First-principles data

crystal & space group & case & measured & method & remark & result \\
\hline
K4Br3Cl & Imm2 & - & - & DFT (PBEsol) & - & mean clamped-ion dielectric constant 2.188; long-wavelength index of refraction (isotropic average) 1.479 \\
lanthanum scandium oxide LaScO$_3$ & P6$_3$/mmc, hexagonal & - & LaScO3 (Pnma): refractive index 2.11 (film, ellipsometry at 400 nm) & GAM & - & mean clamped-ion dielectric constant 4.429; long-wavelength index of refraction (isotropic average) 2.105; Δn (n$_e$ − n$_o$) 0.051 \\
Ca$_4$Si$_2$SeS$_7$ & Pm, monoclinic & - & - & DFT (r2SCAN) & - & mean clamped-ion dielectric constant 4.736; long-wavelength index of refraction (isotropic average) 2.176 \\
AgAl$_2$AsTe$_2$ & I-4m2, tetragonal & - & - & DFT (PBEsol) & doubtful & mean clamped-ion dielectric constant 9.746; average lattice thermal conductivity at 300 K 3.173 W/(m K); lattice thermal conductivity perpendicular to the c axis at 300 K 3.914 W/(m K); isotropic average of the lattice thermal conductivity tensor at 300 K in the absence of isotopic disorder 3.202 W/(m K); long-wavelength index of refraction (isotropic average) 3.122 \\
cesium zinc arsenide CsZnAs & C2/m, monoclinic & at 1 gigapascals & - & DFT (PBEsol) & doubtful & mean clamped-ion dielectric constant 7.799; long-wavelength index of refraction (isotropic average) 2.793 \\
LaAu5F8 & I-4m2 & - & - & DFT (PBEsol) & doubtful & mean clamped-ion dielectric constant 5.484; long-wavelength index of refraction (isotropic average) 2.342 \\
Pb$_4$SSe$_2$Te & R3m, rhombohedral & - & - & DFT (PBEsol) & doubtful & mean clamped-ion dielectric constant 8.437; long-wavelength index of refraction (isotropic average) 2.905 \\
Ag2CdSiS3Te & Cm & - & - & DFT (PBEsol) & doubtful & mean clamped-ion dielectric constant 8.115; long-wavelength index of refraction (isotropic average) 2.849 \\
strontium calcium zinc telluride SrCaZnTe$_3$ & Cmcm, orthorhombic & - & - & DFT (r2SCAN) & - & mean clamped-ion dielectric constant 6.388; long-wavelength index of refraction (isotropic average) 2.527 \\
barium magnesium oxide Ba$_3$MgO$_4$ & R-3c, rhombohedral & - & - & EV93 & - & mean clamped-ion dielectric constant 3.994; long-wavelength index of refraction (isotropic average) 1.999; Δn (n$_e$ − n$_o$) 0.055 \\
NaAlSnTe$_3$Se & P1, triclinic & - & - & DFT (PBEsol) & - & mean clamped-ion dielectric constant 7.465; long-wavelength index of refraction (isotropic average) 2.732 \\
ScSnIO6 & P312 & +2.4% biaxial strain in the (0001) plane & - & BLYP & doubtful & mean clamped-ion dielectric constant 5.382; long-wavelength index of refraction (isotropic average) 2.320 \\
lanthanum tantalum niobium oxide La$_2$TaNbO$_8$ & Cm, monoclinic & - & - & DFT (PBEsol) & - & mean clamped-ion dielectric constant 5.356; long-wavelength index of refraction (isotropic average) 2.314 \\
K4BeAs2 & R-3m & - & - & GAM & doubtful & mean clamped-ion dielectric constant 4.620; long-wavelength index of refraction (isotropic average) 2.149 \\
Ba$_2$Mg$_2$SeS$_3$ & Pmm2, orthorhombic & - & - & DFT (PBEsol) & - & mean clamped-ion dielectric constant 5.384; long-wavelength index of refraction (isotropic average) 2.320 \\
BaSrScSbO6 & F-43m & - & - & DFT (r2SCAN) & - & mean clamped-ion dielectric constant 4.036; long-wavelength index of refraction (isotropic average) 2.009; Δn (n$_e$ − n$_o$) 0.000 \\
Ca3Zn5O8 & P3m1 & - & - & DFT (PBEsol) & doubtful & mean clamped-ion dielectric constant 4.395; average lattice thermal conductivity at 300 K 7.439 W/(m K); lattice thermal conductivity perpendicular to the c axis at 300 K 9.417 W/(m K); lattice thermal conductivity κ$_L$ along c at 300 K 3.484 W/(m K); isotropic average of the lattice thermal conductivity tensor at 300 K in the absence of isotopic disorder 7.601 W/(m K); long-wavelength index of refraction (isotropic average) 2.096 \\
francium scandium oxide FrScO$_2$ & P6$_3$/mmc, hexagonal & - & - & SG4 & - & mean clamped-ion dielectric constant 4.978; long-wavelength index of refraction (isotropic average) 2.231; Δn (n$_e$ − n$_o$) -0.127 \\
calcium magnesium arsenide CaMg$_5$As$_4$ & P-3m1, trigonal & - & - & DFT (PBEsol) & doubtful & mean clamped-ion dielectric constant 10.03; average lattice thermal conductivity at 300 K 2.667 W/(m K); lattice thermal conductivity perpendicular to the c axis at 300 K 2.684 W/(m K); lattice thermal conductivity κ$_L$ along c at 300 K 2.632 W/(m K); isotropic average of the lattice thermal conductivity tensor at 300 K in the absence of isotopic disorder 2.685 W/(m K); long-wavelength index of refraction (isotropic average) 3.167 \\
MgCd$_3$SeS$_3$ & R3m, rhombohedral & - & - & DFT (r2SCAN) & - & mean clamped-ion dielectric constant 5.152; long-wavelength index of refraction (isotropic average) 2.270 \\
GeS2 & I-42d & - & GeS2 (amorphous): refractive index 2.1635 (at 532 nm) & DFT (PBEsol) & - & mean clamped-ion dielectric constant 6.130; long-wavelength index of refraction (isotropic average) 2.476; Δn (n$_e$ − n$_o$) 0.057 \\
rubidium platinum selenide Rb$_2$PtSe$_2$ & Immm, orthorhombic & - & - & DFT (PBEsol) & - & mean clamped-ion dielectric constant 6.100; long-wavelength index of refraction (isotropic average) 2.470 \\
Ca$_2$AsF & Pmmn, orthorhombic & - & - & DFT (PBEsol) & doubtful & mean clamped-ion dielectric constant 6.975; long-wavelength index of refraction (isotropic average) 2.641 \\
barium strontium indium oxide BaSrIn$_4$O$_8$ & Pm, monoclinic & - & - & AK13 & - & mean clamped-ion dielectric constant 3.605; long-wavelength index of refraction (isotropic average) 1.899 \\